Simulation summary

r2SCANh predicts that layered lithium chromite has a formation energy of -2.49 eV/atom. r2SCAN+rVV10 gives Cs2Cd5Te6 (P-4m2) a formation energy of -0.68 eV/atom. r2SCAN+U+rVV10 predicts that CsVO2 (I-42d) has a formation energy of -2.14 eV/atom. r2SCAN predicts that Li3LaBi2 (P-3m1) has a formation energy of -0.89 eV/atom. r2SCAN+U gives MnAlO3 (P-1) a formation energy of -2.66 eV/atom. r2SCAN+U predicts that Cs5Tl2Mn2F11 (Amm2) has a formation energy of -2.71 eV/atom. PBE predicts that barium difluoride (P-62m) has a formation energy of -3.84 eV/atom. In the lab, BaF2 (Fm-3m) shows a formation enthalpy of -1207.1 kJ/mol (298 K). r2SCAN gives Ru2CrSb (Fm-3m) a formation energy of -0.10 eV/atom. r2SCAN+rVV10 gives antiperovskite La3AlN (Pm-3m) a formation energy of -0.91 eV/atom. r2SCAN gives Mg2Mn3Ge3 (P63/mcm) a formation energy of -0.10 eV/atom. r2SCAN+rVV10 predicts that MgMnSe2 (Pna21) has a formation energy of -1.17 eV/atom. r2SCAN gives ScBC (Pmmm) a formation energy of -0.59 eV/atom. PBE0 gives NaFeO2 (Pna21) a formation energy of -1.81 eV/atom. In the lab, it shows a formation enthalpy of -698.3 kJ/mol, or -1.809 eV/atom (orthorhombic, 298 K). r2SCAN gives Zr2BS (P63/mmc) a formation energy of -1.38 eV/atom. r2SCAN+rVV10 predicts that RbZn4AsP2 (P4/mmm) has a formation energy of -0.38 eV/atom. r2SCAN+U predicts that FeV2SbO8 (P1) has a formation energy of -2.06 eV/atom. r2SCAN gives copper metaborate CuB2O4 a formation energy of -2.09 eV/atom. r2SCAN+D4 predicts that YGaTe2 (R-3m) has a formation energy of -1.07 eV/atom. PBE predicts that anatase-type zirconium(IV) oxide has a formation energy of -3.41 eV/atom. Measurements on ZrO2 (phase not stated) find a formation enthalpy of -1080 kJ/mol (298 K). r2SCAN+rVV10 predicts that Pd2I5Br (C2) has a formation energy of -0.22 eV/atom. r2SCAN predicts that tetragonal chromium monoboride (I41/amd) (non-spin-polarized) has a formation energy of -0.42 eV/atom. When CrB (orthorhombic, Cmcm) is measured, the formation enthalpy is -75.4 kJ/mol, or -0.391 eV/atom. r2SCAN gives SrAl2O4 (R-3) a formation energy of -3.24 eV/atom. As measured, SrAl2O4 (P21) has a formation enthalpy of -2325 kJ/mol (298 K, Barin's thermochemical tables). PBE predicts that C1b MnNiSb has a formation energy of -0.18 eV/atom. r2SCAN gives LiTlCl2 (I4/mcm) a formation energy of -1.59 eV/atom. r2SCAN predicts that RaBiO3 (Imma) has a formation energy of -1.93 eV/atom. PBE predicts that Fe2O(CO3)2 (P-1) has a formation energy of -1.27 eV/atom. PBE gives P (Imma) a formation energy of 0.05 eV/atom. As measured, P (red) has a formation enthalpy of -18.4 kJ/mol (298 K, relative to white P). PBE gives Mg3Ta2B10 (P6/mmm) a formation energy of -0.40 eV/atom. r2SCAN+rVV10 gives PdBrCl (C2/m) a formation energy of -0.52 eV/atom. r2SCAN+U gives bismuth iron oxide (P63/mmc) a formation energy of -1.42 eV/atom. PBE predicts that K4Mn3F12 (Cmmm) has a formation energy of -2.64 eV/atom. r2SCAN+rVV10 predicts that KCrTe2 (R-3m) has a formation energy of -0.81 eV/atom.